Computed values

## Mg3O4Zn [R-3m], neutral zinc-site vacancy (VZn), pure-element reservoirs, 32-atom supercell
DFT (PBE) results
defect formation energy: 5.2 eV

## AgHg2InY4(11-20) surface [R-3m], 10.3 Å thick layer
r2SCAN meta-GGA results
work function: 3.6 eV

## hcp iron [P63/mmc]
PET-OMAD-S (machine-learned potential) results
volume: 10 Å³/atom
experiment: Fe (Im-3m): volume = 11.77 Å³/atom (300 K, diffraction)

## C5Si3V2 [P3m1], antimony at the silicon position (Sb_Si) (site 2 of 3), 1-in-12 replacement
DFT (PBE) results
lattice constant a: 3.136 Å
lattice constant c: 13.11 Å
mean distance from the doped site to its 4 nearest neighbours: 2.090 Å
change in volume per atom: 2.179 %